DFT results

Task: estimate the DFT (PBE) result for BaSb2 in P2_1/m.
Answer: smallest first-neighbour distance of barium 3.562 Å and maximum first-shell Ba–neighbour separation r_max 4.559 Å

Task: estimate the MACE-MPA-0 (machine-learned potential) result for WSiC2 in I-42d.
Answer: bulk elastic modulus 193 GPa

Q: What does DFT (r2SCAN) give for RbKBrI in P4/mmm (+3.6% biaxial strain in the (001) plane, other dimensions held)?
A: The calculated direct gap E_g,dir is 4.355 eV.

Task: estimate the optB88-vdW result for PtCu2Al3 in Fmm2 (P = 4.5 GPa).
Answer: DOS within ~0.2 eV of E_F 0.341 states/eV per atom

Experimentally, CuBS2 (I-42d) has a band gap of 3.61 eV (powder, UV-Vis diffuse reflectance).
Task: estimate the GLLB-SC result for CuBS2 in I-42d.
Answer: calculated direct gap E_g,dir 3.055 eV

Task: estimate the rVV10 result for Sr2BiNbO6 in Pmm2 (remark: doubtful).
Answer: direction-averaged hole mass m_h (harmonic mean) 1.212 mₑ

Task: estimate the PET-OMat-S (machine-learned potential) result for titania(B) (+1.6% biaxial strain parallel to (001)).
Answer: energy difference ΔE with respect to the unstrained lattice 6.314 meV/atom and mean in-plane normal stress in the tension-positive convention 5.035 GPa

Task: estimate the DFT (PBEsol) result for Na2Nb3S6 in R32 (under uniaxial strain of +2% in the [0001] direction).
Answer: mean atomic volume 19.2 Å³/atom

Q: What does DFT (PBEsol) give for ordered Sc0.5Ga0.5N in Imma?
A: The enthalpy of formation is -1.08 eV/atom.

Q: What does HSE06@PBE give for RbLaS2 in R-3m (-1% biaxial strain parallel to (0001))?
A: The calculated direct gap E_g,dir is 3.778 eV.

Q: What does revPBE give for Ge2VSbTe5 in P3m1?
A: The net magnetization is 0.23 μ_B/atom.

Q: What does PET-OMAD-S (machine-learned potential) give for Hf4VC5 in R-3m?
A: The elastic tensor component C44 is 195.0 GPa.

Task: estimate the RPBE result for GeBiSbS4 in I-4m2.
Answer: mean atomic volume 25.6 Å³/atom

Task: estimate the PET-MAD-S 1.6 (machine-learned potential) result for ordered Ta0.5Nb0.5N in P3m1.
Answer: bulk elastic modulus 239 GPa

Q: What does PBEsol0 give for In2Ga4ScAlSe12 in P1 (+1.5% biaxial strain parallel to (010))?
A: The calculated bandgap energy is 1.87 eV.

Q: What does DFT (PBEsol) give for thiospinel ZnCo2S4 (+2.4% equibiaxial strain in (110), other strain components zero)?
A: The avg. NN distance r_NN is 2.271 Å, the smallest first-neighbour distance of sulfur is 2.253 Å and the maximum first-shell S–neighbour separation r_max is 2.373 Å.

Task: estimate the DFT (PBE) result for Ta3Nb4N7 in I4/mmm (-1% biaxial strain in the (001) plane).
Answer: calculated bandgap energy 0.00 eV

Q: What does DFT (PBE) give for BiMn2SbO6 in R3?
A: The enthalpy of formation is -1.43 eV/atom.

Task: estimate the DFT (PBEsol) result for Zr4CdAlC2 in P-6m2 (+1.5% equibiaxial strain in (0001), other strain components zero).
Answer: DOS within ~0.2 eV of E_F 0.605 states/eV per atom

Q: What does DFT (PBEsol) give for Ga4Te2SeS in Cm?
A: The mass per unit volume is 5.601 g cm⁻³, the avg. NN distance r_NN is 2.542 Å, the lattice parameter a is 10.96 Å, the b-axis lattice constant is 6.306 Å, the c-axis length is 7.710 Å and the lattice parameter β (conventional cell) is 134.1 °.

Q: What does GFN1-xTB (tight binding) give for an isolated sheet of tungsten disulphide (WS2) (biaxial strain ε_∥ = -1%)?
A: The energy difference ΔE with respect to the unstrained lattice is 2.653 meV/atom and the avg. in-plane σ_2D (tension > 0) is -1.457 N/m.

Q: What does TPSS give for Hf2ZrCr2N5 in R3m?
A: The DOS within ~0.2 eV of E_F is 0.246 states/eV per atom, the spin polarisation near the Fermi level is -35.89 % and the maximum local spin moment is 2.448 μB.

Q: What does PET-OMat-S (machine-learned potential) give for ZnRuP2 in R3m (+1.6% biaxial strain in the (0001) plane)?
A: The mean atomic volume is 19.3 Å³/atom.

Experimentally, CuAlO2 (R-3m) has a volume of 10.04 Å³/atom (diffraction).
Q: What does MACE-MPA-0+D3(BJ) (machine-learned potential) give for 3R-cuprous aluminate?
A: The mean atomic volume is 10.1 Å³/atom.